## MnP-type PdSi
DFT-PBEsol results
formation enthalpy: -0.62 eV/atom
observed: formation enthalpy = -54 kJ/mol

## ε-Ti2N in P42/mnm
DFT-r2SCAN results
remark: doubtful: it includes the strain energy of another functional's geometry
formation enthalpy: -1.47 eV/atom
observed: formation enthalpy = -397.4 kJ/mol (handbook value quoted as experimental)

## ScMgB4 in Immm
DFT-r2SCAN results
formation enthalpy: -0.54 eV/atom

## HgCu2I4 in P-42m
PBE+D3(BJ) results
formation enthalpy: -0.41 eV/atom

## ZrGeSb in P4/nmm
DFT (LDA) results
formation enthalpy: -0.67 eV/atom

## VNb4Se8 in P63/mmc
DFT-PBEsol results
formation enthalpy: -0.97 eV/atom

## ordered W0.6Mo0.4 in Fmmm
PET-OMat-S (machine-learned potential) results
formation enthalpy: -0.01 eV/atom

## ordered W0.75Mo0.25Se1.5Te0.5 in Pm
PBE+D3(BJ) results
formation enthalpy: -0.45 eV/atom

## PtRbCsI6 in F-43m
DFT-PBEsol results
formation enthalpy: -1.02 eV/atom

## SnGeSi4O12 in C222
DFT-PBE results
formation enthalpy: -2.20 eV/atom

## β-SiC
DFT-PBE results
formation enthalpy: -0.27 eV/atom
observed: formation enthalpy = -65.3 kJ/mol (β, cubic, 298 K)

## HfSeTe in P3m1
PET-OMAD-S (machine-learned potential) results
remark: doubtful: it includes the strain energy of another functional's geometry
formation enthalpy: -1.07 eV/atom

## TiSnSe4 in P2/m
DFT (LDA) results
formation enthalpy: -0.72 eV/atom

## ordered ScIn0.5Al0.5O3 in R3
DFT (LDA) results
formation enthalpy: -3.28 eV/atom

## ZnHgB4C2Si2 in Pm
AM05 results
remark: doubtful: it includes the strain energy of another functional's geometry
formation enthalpy: 0.43 eV/atom

## Na2S3 in Cmc21
vdW-DF-cx results
formation enthalpy: -0.80 eV/atom
observed: Na2S3 (phase not stated): formation enthalpy = -103.4 kcal/mol, or -0.8968 eV/atom (298 K)

## ordered TiSe0.5S0.5 in Imm2
DFT-PBE results
formation enthalpy: -1.29 eV/atom

## ordered ZnSe0.5Te0.5 in P3m1
PET-OMAD-S (machine-learned potential) results
formation enthalpy: -0.51 eV/atom

## Y2PBr3 in P4/mmm
DFT-PBE results
remark: doubtful: it includes the strain energy of another functional's geometry
formation enthalpy: -1.51 eV/atom

## ZnTl2I4 in P21
DFT-PBE results
formation enthalpy: -0.77 eV/atom

## TiPt2Te2Se4, sheet
DFT-r2SCAN results
formation enthalpy: -0.62 eV/atom

## CuCo in P-6m2
DFT-PBE results
formation enthalpy: 0.15 eV/atom

## ordered Cs0.5Rb0.5H2PO4 in Pm
DFT-PBEsol results
remark: doubtful: it includes the strain energy of another functional's geometry
formation enthalpy: -1.92 eV/atom

## ordered Sn0.6Si0.2Ge0.2 in Pm
DFT-r2SCAN results
formation enthalpy: 0.10 eV/atom